KB2TaO6 (space group R-3) / DFT-PBEsol / effective mass of electrons: 0.99 m_0
Mo3WIr2Cu2 (space group C222) / DFT-r2SCAN / average nearest-neighbor distance around Mo (CN = 12): 2.725 Å
V2MoSi (space group Ama2) / DFT-r2SCAN (remark: doubtful: the average over energy may be far from the value at the Fermi level itself, and can even change the other way) / electronic DOS in a window of about ±0.2 eV centered on the Fermi energy: 0.698 states/eV per atom
Ca3Zn3Bi2SbH3 (space group R3) / DFT-PBEsol / E_f: -0.5 eV per atom
RaPdBr6 (space group R-3m) / DFT-PBEsol / K_0: 22 GPa
NbWSi2C4 (space group P3m1) / MACE-MPA-0 (machine-learned potential) / mean atomic volume: 12 Å^3/atom
spinel zinc indate / r2SCAN+D4 / static dielectric constant: 10
CoSb2-type iridium pernitride, -1.2% biaxial strain in the (010) plane / DFT-PBEsol / lowest optical phonon frequency at Γ (imaginary shown as negative): 180.2 cm^-1
Sc2Si2Se7 (space group C2/m) / DFT-r2SCAN / mean atomic volume: 26 Å^3/atom
IrCu2Al (space group F-43m) / vdW-DF3-opt1 (remark: without LO-TO splitting) / top zone-centre optical mode: 307 cm^-1
HfSe2Br2 (space group P-1) / DFT-r2SCAN (remark: doubtful: it includes the strain energy of another functional's geometry) / E_f: -1.3 eV per atom
RbCsMgBr4 (space group I4mm) / PET-OMat-S (machine-learned potential) / E_f: -1.8 eV per atom
hcp Cd (space group P63/mmc), at 6 GPa / PET-OMat-S (machine-learned potential) / mean atomic volume: 20 Å^3/atom; vs measured: Cd (P63/mmc) at ambient pressure: volume 21.59 Å³/atom (diffraction)
SrPbSO6 (space group P312) / DFT-r2SCAN / E_f: -1.4 eV per atom
calcium tin oxide (CaSnO3) (space group Imma) / DD-RSH-CAM / calculated smallest valence-to-conduction band gap at the same k-point: 5.157 eV
Nb6InSn (space group Pm-3), -2% uniaxial strain along [001] / DFT-HSE06 / electronic DOS in a window of about ±0.2 eV centered on the Fermi energy: 1.010 states/eV per atom